Simulation summary

Task: estimate the r²SCAN result for CaCN2 (space group R-3m) (on the lattice of CdCN2).
Answer: calculated VBM–CBM gap 4.2 eV

Task: estimate the PET-MAD-S 1.6 (machine-learned potential) result for Sc₄CuAu₃ (space group #229).
Answer: average volume per atom 19 A^3/atom

Q: What does PET-OMAD-S (machine-learned potential) give for Ta₂VB₆ (space group #166)?
A: The average volume per atom is 9 A^3/atom.

Task: estimate the GGA-PBE result for rock-salt NaCl.
Answer: direction-averaged hole mass m_h (harmonic mean) 1.289 mₑ

Task: estimate the GGA-PBE result for NaI (space group Fm-3m).
Answer: average volume per atom 35 A^3/atom
Measurements on it find a volume of 33.90 Å³/atom (diffraction).

Task: estimate the HSE result for Cs2PtI6 (space group Fm-3m).
Answer: calculated direct gap E_g,dir 1.376 eV
In experiments on it, the optical gap is 1.3 eV (powder, UV-vis-NIR with integrating sphere).

Task: estimate the GGA-PBE result for ZrC2 (space group P6/mmm).
Answer: average volume per atom 10 A^3/atom

Task: estimate the GW (G0W0@PBE) result for rock-salt BaS (space group #225) ((001) plane strained biaxially by +1%).
Answer: calculated VBM–CBM gap 3.5 eV
Experimentally, unstrained BaS (rock salt, Fm-3m) has a band gap of 3.78 eV (indirect).

Q: What does GGA-PBE give for rock-salt CaS (space group Fm-3m) (at 3 GPa)?
A: The calculated VBM–CBM gap is 2.3 eV.
Measurements on CaS (Fm-3m) at ambient pressure find a band gap of 4.41 eV.

Q: What does LDA give for TaAgCo₂ (space group #123) (remark: doubtful)?
A: The N(E) within ~0.2 eV of E_F is 0.151 states/eV per atom.

Task: estimate the r²SCAN result for reidite (ZrSiO₄) (space group #88).
Answer: average volume per atom 10 A^3/atom
In experiments on it, the volume is 9.81 Å³/atom (diffraction).

Task: estimate the r²SCAN result for WRuN (space group #129).
Answer: average volume per atom 12 A^3/atom

Q: What does r²SCAN give for β-tin Si?
A: The θ_D^el is 583.2 K.
Experimentally, Si (cubic, Fd-3m) has a Debye temperature of 645 K (single crystal).

Task: estimate the GGA-PBEsol result for L12 Pt3Pb (space group Pm-3m).
Answer: average volume per atom 17 A^3/atom
Experiment gives it a volume of 16.71 Å³/atom (diffraction).

Q: What does r²SCAN give for bcc Li ((001) plane strained biaxially by -1.6%)?
A: The average volume per atom is 21 A^3/atom.
Experiment gives unstrained Li (Im-3m) a volume of 21.05 Å³/atom (20 K, diffraction).

Task: estimate the GGA-PBEsol result for zinc-blende AlAs (space group F-43m).
Answer: calculated direct gap E_g,dir 1.897 eV
Measurements on it find a smallest direct gap of 2.95 eV (cubic).